Simulation summary

K2Li3AuO4 (C2/m) / HSE06 / calculated smallest direct band-gap energy E<sub>g</sub>,dir 4.06 eV
Rb<sub>2</sub>Ni<sub>3</sub>Se<sub>4</sub> (Fddd), start: r²SCAN / GW (G₀W₀@r2SCAN) / calculated energy gap 1.3 eV
Ca7Zr3Sb2O18 (P21/c) / r2SCAN / formation enthalpy -3.1 eV per atom
CrBeB (Pnma), without spin polarization / r2SCAN / mean atomic volume 8 A^3/atom
InAl<sub>3</sub>Te<sub>6</sub> (P1) / HSE06 / net magnetic moment μ 0.0 Bohr magnetons per atom
Na2Mn3F12 (R-3) / HSE06 / E<sub>g</sub> (HSE06) 2.32 eV
TlCuF3 (I4/mcm) / a test of r2SCAN+rVV10's magnetic order (no splitting calculated) / mean AM spin splitting at the HSE06 level 0.000 eV
La<sub>3</sub>Mn<sub>2</sub>Si<sub>2</sub>H<sub>5</sub> (I4/mmm) / r2SCAN / mean atomic volume 15 A^3/atom
Cs<sub>3</sub>NiO<sub>2</sub>(CO<sub>3</sub>) (P-1) / r2SCAN+U / density 4.01 g/cm3 / energy above the lowest-energy combination of other phases 31 meV per atom
BaBe<sub>2</sub>(BO<sub>3</sub>)<sub>2</sub> (Fddd) / DD-RSH-CAM with spin-orbit coupling / calculated E<sub>g</sub>^dir − E<sub>g</sub> (DD-RSH-CAM) 0.15 eV
TiMn<sub>2</sub>Si<sub>6</sub> (C222) / r2SCAN / mean atomic volume 12 A^3/atom
MgNiO(OH)F (P3m1) / r2SCAN+U / energy above the lowest-energy combination of other phases 30 meV per atom
CsCoO<sub>2</sub> (Pna2<sub>1</sub>), transition: Néel / r2SCAN+U fit to orders, Monte Carlo / Néel temperature T<sub>N</sub> from a fit to the energies of magnetic orderings 682 K; vs lab value: CsCoO2 (Cmce): Néel temperature = 423.7 K (by muon-spin relaxation)
PtSi<sub>2</sub>O<sub>6</sub> (P-1) / r2SCAN+rVV10 / density 5.20 g/cm3 / energy of cohesion 5.80 eV per atom
LiBiTe<sub>2</sub> (I4<sub>1</sub>/amd) / r2SCAN+rVV10 / formation enthalpy -0.6 eV per atom
Li<sub>2</sub>TeI<sub>6</sub> (R-3) / HSE06 / calculated energy gap 2.5 eV
CrAsO<sub>4</sub> (I4<sub>1</sub>md) / PBE / density 5.33 g/cm3 / energy above the lowest-energy combination of other phases 60 meV per atom / energy of cohesion 4.74 eV per atom / DOS(E<sub>F</sub>) 0.16 per eV per atom
CaMnBi<sub>2</sub> (P4/nmm) / HSE06 / calculated energy gap 0.0 eV; vs lab value: band gap = 0 eV (a metal, no gap)
LiYTeS (R3m) / HSE06 / calculated energy gap 1.8 eV
Ba2Hf3O8 (P-4m2) / r2SCANh / net magnetic moment μ 0.0 Bohr magnetons per atom
Al3BO6 (Pmn21) / r2SCAN / density 3.73 g/cm3 / energy of cohesion 6.48 eV per atom
KCr<sub>3</sub>F<sub>9</sub> (C2/c) / a study of an altermagnet's splitting in HSE06 (with r2SCAN+U's k-mesh correction) (remark: from a coarse k-mesh) / mean AM spin splitting at the HSE06 level 0.011 eV
Cd<sub>3</sub>In<sub>2</sub>S<sub>6</sub> (P3m1) / r2SCAN+rVV10 / density 4.70 g/cm3 / energy above the lowest-energy combination of other phases 87 meV per atom / energy of cohesion 3.24 eV per atom
KRhS<sub>2</sub> (R-3m) / r2SCAN / net magnetic moment μ 0.0 Bohr magnetons per atom
SnP<sub>2</sub>Se<sub>6</sub> (R3) / r2SCAN+rVV10 / density 4.64 g/cm3 / energy above the lowest-energy combination of other phases -49 meV per atom / energy of cohesion 3.21 eV per atom
Sr<sub>4</sub>Ni<sub>3</sub>O<sub>9</sub> (P-6) / r2SCAN / net magnetic moment μ 0.0 Bohr magnetons per atom
(P4S3)(NH3) (P21/m) / r2SCAN+D4 / mean atomic volume 19 A^3/atom
LuY<sub>2</sub>Mg<sub>3</sub>Cu<sub>3</sub> (Amm2) / r2SCAN / formation enthalpy -0.2 eV per atom
cryolite-type Na<sub>3</sub>YBr<sub>6</sub> (P2<sub>1</sub>/c) / PBE / density 3.41 g/cm3 / energy above the lowest-energy combination of other phases 15 meV per atom / energy of cohesion 3.28 eV per atom
RbH<sub>2</sub>PO<sub>4</sub> (P2<sub>1</sub>/c) / r2SCAN / B<sub>0</sub> 101 GPa
Sr2Hf2Ta2O11 (P21/m) / HSE06 / formation enthalpy -3.3 eV per atom
Cs<sub>2</sub>Al<sub>2</sub>As<sub>2</sub>O<sub>7</sub> (P-3m1) / HSE06 / calculated energy gap 5.3 eV